{"formula": "Fe2PtNi", "sg": "P2/m", "case": "+3% uniaxial strain along [010]", "xc": "PBE", "DOS within ~0.2 eV of EF [states/eV per atom]": 0.962, "degree of spin polarisation around EF [%]": -63.25, "largest local spin magnetic moment μ_spin [Bohr magnetons]": 2.858, "ΔE vs. the undeformed cell [meV atom⁻¹]": 5.878, "uniaxial tensile stress (negative in compression) [GPa]": 4.226}
{"formula": "In5P2AsBi2", "sg": "Cm", "xc": "PET-OMAD-S (machine-learned potential)", "compression modulus [GPa]": 47}
{"formula": "ilmenite NiTiO3", "sg": "R-3", "case": "+1.2% biaxial strain in the (0001) plane", "xc": "PET-OMat-S (machine-learned potential)", "ΔE vs. the undeformed cell [meV atom⁻¹]": 3.448, "mean in-plane stress σ∥ (positive = tensile) [GPa]": 4.436}
{"formula": "PbCuO2", "sg": "P4/nmm", "xc": "rev-vdW-DF2", "mass per unit volume [g/cm3]": 7.896, "average nearest-neighbor distance ⟨dNN⟩ [angstrom]": 2.055, "unit cell dimension a [angstrom]": 3.862, "lattice parameter c [angstrom]": 8.537, "⟨dNN⟩ (Cu site, 4-fold coordination) [angstrom]": 1.966}
{"formula": "titanium monosilicide", "sg": "Cmmm", "xc": "PBEsol", "DOS within ~0.2 eV of EF [states/eV per atom]": 0.538}
{"formula": "marcasite-type ruthenium diantimonide", "sg": "Pnnm", "xc": "PET-MAD-S 1.6 (machine-learned potential)", "atomic volume [Å³/atom]": 21.6, "observed": "volume 21.05 Å³/atom (diffraction)"}
{"formula": "zinc-blende indium arsenide", "case": "-1% uniaxial strain along [111]", "xc": "GFN1-xTB (tight binding)", "remark": "without LO-TO splitting", "highest optical phonon frequency at Γ [1/cm]": 230, "observed": "unstrained InAs (F-43m): highest zone-centre phonon 215 cm⁻¹ (polycrystal, far-infrared reflectivity)"}
{"formula": "Ni3AgCu2Sn2", "sg": "Pmm2", "case": "+3.6% biaxial strain in the (001) plane", "xc": "revPBE", "DOS within ~0.2 eV of EF [states/eV per atom]": 0.612}
{"formula": "NaBiTi2O6", "sg": "P4mm", "case": "+1% biaxial strain in the (001) plane", "xc": "PW91", "remark": "doubtful", "electron effective mass [m_e]": 0.88}
{"formula": "Ta3Ru2", "sg": "P4/mmm", "case": "-0.5% biaxial strain in the (100) plane", "xc": "PET-MAD-S 1.6 (machine-learned potential)", "atomic volume [Å³/atom]": 16.1}
{"formula": "InGaAlAs3", "sg": "Imm2", "xc": "PET-OMAD-S (machine-learned potential)", "wavenumber of the lowest-lying optical phonon at the Brillouin zone centre (negative if imaginary) [1/cm]": 53.14}
{"formula": "TiNb2N3", "sg": "C2/m", "xc": "SevenNet-l3i5 (machine-learned potential)", "heat of formation [eV/atom]": -1.20}